Simulation summary

DFT (PBE) run on scheelite-type barium molybdate(VI) finished: volume = 17 Å³ per atom [observed: volume 16.67 Å³/atom (298 K, diffraction)]